Q: What does hybrid DFT (HSE06) give for Sn$_{2}$Se [P6$_{3}$/mmc, hexagonal] (remark: doubtful)?
A: The density of states N(E) averaged over approximately E$_{F}$ ± 0.2 eV is 0.414 states/eV per atom.

Task: estimate the DFT (r2SCAN) result for CrTiCN [R3m] (at 7.5 GPa).
Answer: density of states N(E) averaged over approximately E$_{F}$ ± 0.2 eV 0.375 states/eV per atom, average Fermi velocity 3.772 10⁵ m/s, spin polarisation in the vicinity of the Fermi level 51.10 % and maximum site-projected spin moment 2.277 μ_B

Task: estimate the DFT-PBEsol result for TaW5Mo2 [I4/mmm].
Answer: density of states N(E) averaged over approximately E$_{F}$ ± 0.2 eV 0.455 states/eV per atom

Task: estimate the DFT (r2SCAN) result for YAlSi$_{2}$ [P$\bar{3}$m1, trigonal] (remark: doubtful).
Answer: density of states N(E) averaged over approximately E$_{F}$ ± 0.2 eV 0.258 states/eV per atom

Q: What does hybrid DFT (HSE06) give for Ba$_{2}$Cd$_{2}$Au$_{4}$LiZn [C222, orthorhombic] (remark: doubtful)?
A: The density of states N(E) averaged over approximately E$_{F}$ ± 0.2 eV is 0.370 states/eV per atom.

Task: estimate the vdW-DF3-opt1 result for Ta$_{2}$Nb$_{2}$CN [P$\bar{3}$m1, trigonal].
Answer: density of states N(E) averaged over approximately E$_{F}$ ± 0.2 eV 0.381 states/eV per atom

Q: What does DFT-PBEsol give for MnCoZn$_{4}$ [P4/mmm, tetragonal]?
A: The density of states N(E) averaged over approximately E$_{F}$ ± 0.2 eV is 0.556 states/eV per atom, the spin polarisation in the vicinity of the Fermi level is -16.53 % and the maximum site-projected spin moment is 2.633 μ_B.

Task: estimate the r2SCAN+rVV10 result for Nb$_{2}$PdSi$_{2}$ [Immm, orthorhombic] (uniaxial strain ε = -0.75% along [100]).
Answer: density of states N(E) averaged over approximately E$_{F}$ ± 0.2 eV 0.307 states/eV per atom, E$_{strained}$ − E$_{unstrained}$ 0.655 meV per atom and uniaxial stress (+ tensile, − compressive) -1.781 GPa

Q: What does hybrid DFT (HSE06) give for InAl$_{5}$ [Pmmm, orthorhombic] (remark: doubtful)?
A: The density of states N(E) averaged over approximately E$_{F}$ ± 0.2 eV is 0.363 states/eV per atom.

Task: estimate the r2SCAN+SOC result for TaRuN$_{2}$ [Pmm2, orthorhombic].
Answer: density of states N(E) averaged over approximately E$_{F}$ ± 0.2 eV 0.327 states/eV per atom and average Fermi velocity 4.431 10⁵ m/s

In the lab, BaMnGe (P4/nmm) shows an ordered moment of 3.7 μB (powder, for Mn, neutron diffraction).
Q: What does r2SCAN+rVV10 give for BaMnGe [P4/nmm]?
A: The density of states N(E) averaged over approximately E$_{F}$ ± 0.2 eV is 0.560 states/eV per atom, the spin polarisation in the vicinity of the Fermi level is 2.62 % and the maximum site-projected spin moment is 4.128 μ_B.

Q: What does SG4 give for ordered In$_{0.5}$Al$_{0.5}$ [Pmmn, orthorhombic] (remark: doubtful)?
A: The density of states N(E) averaged over approximately E$_{F}$ ± 0.2 eV is 0.434 states/eV per atom and the average Fermi velocity is 9.592 10⁵ m/s.

Task: estimate the BEEF-vdW result for nickel monoaluminide (NiAl) [P6$_{3}$/mmc, hexagonal].
Answer: density of states N(E) averaged over approximately E$_{F}$ ± 0.2 eV 0.374 states/eV per atom and average Fermi velocity 7.097 10⁵ m/s

Q: What does DFT (LDA) give for NbIrCo$_{2}$ [P4/mmm, tetragonal] (+1.6% biaxial (110) strain at constant perpendicular cell length)?
A: The density of states N(E) averaged over approximately E$_{F}$ ± 0.2 eV is 0.881 states/eV per atom, the average Fermi velocity is 3.101 10⁵ m/s, the E$_{strained}$ − E$_{unstrained}$ is 13.48 meV per atom and the mean in-plane stress σ$_{∥}$ (positive = tensile) is 10.50 GPa.

Q: What does r2SCAN+SOC give for Au$_{3}$In [Pm$\bar{3}$m, cubic]?
A: The density of states N(E) averaged over approximately E$_{F}$ ± 0.2 eV is 0.305 states/eV per atom and the average Fermi velocity is 11.99 10⁵ m/s.

Q: What does r2SCAN-L give for CoSi [Pnma]?
A: The density of states N(E) averaged over approximately E$_{F}$ ± 0.2 eV is 0.532 states/eV per atom.